Ag2 As1 Br6 K1 [R3, rhombohedral] by r2SCAN+rVV10 => calculated least direct gap 2.22 eV
CsCaPuBr6 [P-31c] by r2SCAN+rVV10 => calculated least direct gap 1.09 eV, calculated band gap with spin-orbit coupling 0.93 eV
Li3 P2 Sr1 [C2/m, monoclinic] by HSE => calculated least direct gap 1.37 eV, calculated band gap with spin-orbit coupling 0.88 eV
K1 Si1 [I4₁/acd, tetragonal] by HSE => calculated least direct gap 1.96 eV, calculated band gap with spin-orbit coupling 1.76 eV
Ba3 Li1 O6 Ta1 [R-3c, rhombohedral] by HSE => calculated least direct gap 4.86 eV, calculated band gap with spin-orbit coupling 4.86 eV, calculated least direct gap with spin-orbit coupling 4.86 eV
In1 Na1 O12 P3 Ta1 [R3c, rhombohedral] by r²SCAN => calculated least direct gap 3.84 eV, calculated band gap with spin-orbit coupling 3.76 eV
S3 Y2 [C2/m, monoclinic] by HSE => calculated least direct gap 2.89 eV, calculated band gap with spin-orbit coupling 2.53 eV; vs experiment: S3 Y2 (monoclinic, P21/m): band gap = 2.58 eV
In2 Te3 [C2/m, monoclinic] by HSE => calculated least direct gap 0.27 eV, calculated band gap with spin-orbit coupling 0.09 eV, calculated least direct gap with spin-orbit coupling 0.18 eV; vs experiment: In2 Te3 (F-43m): smallest direct gap = 1.14 eV (298 K), band gap = 1.03 eV (polycrystal, spectroscopic ellipsometry)
LaAgGe2S6 [C2/c] by HSE => calculated least direct gap 2.66 eV, calculated band gap with spin-orbit coupling 2.51 eV
BaO [Pm-3n] by HSE => calculated least direct gap 2.10 eV, calculated band gap with spin-orbit coupling 2.10 eV; vs experiment: BaO (NaCl type, Fm-3m): smallest direct gap = 3.98 eV (single crystal, 2 K, direct gap at X point); BaO (rocksalt, Fm-3m): band gap = 4.0 eV
Pr(HF)(BF4)2F [P21/m] by HSE (remark: 4f levels left out) => calculated least direct gap 9.98 eV
KCmCl₄ [P-1, triclinic] by HSE => calculated least direct gap 6.01 eV, calculated band gap with spin-orbit coupling 5.48 eV
KBiF6 [P42/mcm] by HSE => calculated least direct gap 5.35 eV, calculated band gap with spin-orbit coupling 5.40 eV, calculated least direct gap with spin-orbit coupling 5.40 eV
La4 N2 Pt1 Te2 [C2/m, monoclinic] by HSE => calculated least direct gap 1.35 eV, calculated band gap with spin-orbit coupling 1.14 eV, calculated least direct gap with spin-orbit coupling 1.18 eV
Te3 W1 [P2₁/c, monoclinic] by HSE => calculated least direct gap 0.21 eV, calculated band gap with spin-orbit coupling 0.22 eV, calculated least direct gap with spin-orbit coupling 0.22 eV
Cl2 S2 Y1 [P-1, triclinic] by r2SCAN+rVV10 => calculated least direct gap 1.77 eV
Er1 O2 Sc1 Te1 [P2₁/m, monoclinic] by HSE (remark: 4f levels left out) => calculated least direct gap 2.97 eV, calculated band gap with spin-orbit coupling 1.99 eV, calculated least direct gap with spin-orbit coupling 2.88 eV
C₅H₃BrO₂ [Pna2₁, orthorhombic] by HSE => calculated least direct gap 3.87 eV, calculated band gap with spin-orbit coupling 3.60 eV
Ba2 O13 Y2 Zn8 [Cm, monoclinic] by r²SCAN => calculated least direct gap 2.08 eV
Cu1 La1 Te2 [P2/m, monoclinic] by HSE => calculated least direct gap 1.36 eV, calculated band gap with spin-orbit coupling 0.72 eV, calculated least direct gap with spin-orbit coupling 1.12 eV
Ba4 Ca1 Cu2 F28 Fe4 [C2, monoclinic] by HSE => calculated least direct gap 2.02 eV
Sr2ZrGeO6 [Fm-3m] by HSE => calculated least direct gap 5.93 eV, calculated band gap with spin-orbit coupling 5.90 eV
Cl6 Fe2 K1 [P-1, triclinic] by HSE => calculated least direct gap 1.78 eV
H4 N1 O12 P3 Zr2 [R3c, rhombohedral] by HSE => calculated least direct gap 6.33 eV, calculated band gap with spin-orbit coupling 6.31 eV
LaBiO3 [C2/c] by HSE => calculated least direct gap 4.31 eV, calculated band gap with spin-orbit coupling 4.18 eV, calculated least direct gap with spin-orbit coupling 4.18 eV
C₁₂H₁₃N₅O₅ [P2₁, monoclinic] by HSE => calculated least direct gap 4.02 eV, calculated band gap with spin-orbit coupling 3.93 eV
Hf1 O5 Y2 [Pnma, orthorhombic] by HSE => calculated least direct gap 5.56 eV, calculated band gap with spin-orbit coupling 5.54 eV, calculated least direct gap with spin-orbit coupling 5.56 eV
Fr2PtO2 [I4/mmm] by r2SCAN+rVV10 => calculated least direct gap 1.60 eV, calculated band gap with spin-orbit coupling 1.18 eV
Mo(SO4)2 [P-1] by HSE => calculated least direct gap 2.04 eV
Nb2 O7 Sr2 [Cmcm, orthorhombic] by GW (G₀W₀@r2SCAN) => calculated least direct gap 4.22 eV, quasiparticle weight at valence top 0.75, quasiparticle weight at conduction bottom 0.79, calculated band gap with spin-orbit coupling 4.20 eV, calculated least direct gap with spin-orbit coupling 4.22 eV; vs experiment: Nb2 O7 Sr2 (layered perovskite, Cmc21): band gap = 3.9 eV
Mg1 O18 Sr6 W4 [P1, triclinic] by HSE => calculated least direct gap 2.05 eV, calculated band gap with spin-orbit coupling 1.93 eV
F6 Rb3 Sc1 [Fm-3m, cubic] by HSE => calculated least direct gap 8.30 eV, calculated band gap with spin-orbit coupling 8.29 eV